At the HSE06@PBE level, an atomically thin sheet of Sb2STe2 (space group R3m, No. 160) (2 layers) shows a computed band gap of 0.63 eV.

According to r2SCAN+rVV10, Mg2BeCd2Te5 (space group R3m) has a computed band gap of 1.81 eV.

According to r2SCAN meta-GGA, the (101) face of copper oxide (CuO) (space group P4_2/mmc, No. 131) (12.6 Å film) has a computed band gap of 0.00 eV.

At the HSE06@PBE level, tetragonal ZrO2 (100) (7.1 Å film) shows a computed band gap of 5.30 eV. Experiment gives bulk ZrO2 (tetragonal, P42/nmc) a band gap of 5.8 eV.

At the HSE06@PBE level, Sn2SO3 (space group R-3m, No. 166) shows a computed band gap of 3.04 eV.

According to PW91, intermetallic Au3Li (111) (space group Pm-3m, No. 221) (6.9 Å film) has a computed band gap of 0.00 eV.

According to DFT-LDA, Mg2SnSiN4 (space group I-4, No. 82) has a computed band gap of 2.19 eV.

At the HSE06@PBE level, a sheet of AlCl3 (space group C2/m) (1 layer) shows a computed band gap of 7.10 eV.

At the rev-vdW-DF2 level, magnesium lead oxide (MgPbO2) (space group P4mm, No. 99) shows a computed band gap of 1.76 eV.

According to HSEsol, cubic Mg2Si has a computed band gap of 0.53 eV. Measurements on it find a band gap of 0.77 eV (antifluorite, 0 K).

According to DFT-LDA, the (11-20) face of indium gallium magnesium oxide (InGaMgO4) (space group R3m, No. 160) (8.4 Å film) has a computed band gap of 1.75 eV.

According to PBE0, HfZrSi2O8 (space group I-4m2, No. 119) has a computed band gap of 7.42 eV.

According to HSE06@PBE, a sheet of Ga2TeSe (space group P63mc) (2 layers) has a computed band gap of 1.62 eV. In the lab, GaTe0.5Se0.5 (alloy, monoclinic, C2/m) shows a band gap of 1.8 eV (nanostructure, photoluminescence).

At the HSE06@PBE level, WSeTe (space group Pnnm, No. 58) shows a computed band gap of 1.25 eV.

According to DFT-LDA, the (010) surface of NbVO5 (space group Cm) (3.7 Å film) has a computed band gap of 2.16 eV.

At the DFT (PBEsol) level, lithium nickel oxide (LiNiO2) (space group C2/m, No. 12) shows a computed band gap of 0.00 eV. When LiNiO2 (R-3m) is measured, the band gap is 0.4 eV (powder).

According to DFT (PBE), the (100) face of gallium aluminum arsenide (GaAl4As5) (space group Imm2, No. 44) (6.1 Å film) has a computed band gap of 0.34 eV.

According to DFT (PBEsol), the (010) surface of In2GaAlP4 (space group Cm) (10.0 Å film) has a computed band gap of 0.99 eV. As measured, bulk Al0.25Ga0.25In0.5P (alloy, F-43m) has a band gap of 2.25 eV (disordered alloy, at direct-indirect crossover composition).

At the HSE06@PBE level, cubic CdF2 (111) (12.7 Å film) shows a computed band gap of 5.07 eV. As measured, bulk CdF2 (cubic fluorite, Fm-3m) has a band gap of 8.0 eV.

According to DFT (PBEsol), an atomically thin sheet of Ta2Sn4S10TeSe has a computed band gap of 0.00 eV.

At the HSE06@PBE level, MgZnF4 (space group Cmmm) shows a computed band gap of 7.31 eV.

According to r2SCAN meta-GGA, TiZrO4 (space group I-4m2) has a computed band gap of 2.62 eV. In the lab, TiZrO4 (alloy, Pbcn) shows a band gap of 3.65 eV (diffuse reflectance at room temperature).

At the MS2 level, Al3In2P3Sb2 (space group Cm) shows a computed band gap of 1.36 eV.

According to HSE06@PBE, the (010) face of lead hafnium sulfide (PbHfS3) (space group Pnma, No. 62) (3.8 Å film) has a computed band gap of 3.42 eV.

At the DFT-LDA level, a (111) film of Fe3Pt (about 11 Å thick) shows a computed band gap of 0.00 eV.

According to DFT (PBE), Zn2STe (space group R3m, No. 160) has a computed band gap of 0.57 eV. Experimentally, ZnS0.5Te0.5 (alloy) has a band gap of 2.36 eV.

According to DFT-LDA, GeSi2N4 (space group I-42d) has a computed band gap of 3.15 eV.

At the DFT (PBEsol) level, the (110) surface of Mn2FeNi (space group P4/mmm) (8.0 Å film) (remark: doubtful) shows a computed band gap of 0.00 eV.

According to DFT (PBE), intermetallic LuPtSn (space group P-62m, No. 189) has a computed band gap of 0.00 eV.

According to HSEsol, an atomically thin sheet of MoSeTe (space group Pmn2_1, No. 31) (4 layers) (remark: doubtful: the step to a band edge, which was taken from another method's bands, may not hold here) has a computed band gap of 0.39 eV.

According to MS2, MgO (space group Fm-3m) has a computed band gap of 4.85 eV. Experiment gives it a band gap of 7.77 eV (rocksalt, 300 K).

According to DFT (PBE), a slab model of the (111) surface of intermetallic Ni3Fe (about 10 Å thick, with Pt for the outermost Ni) has a computed band gap of 0.00 eV.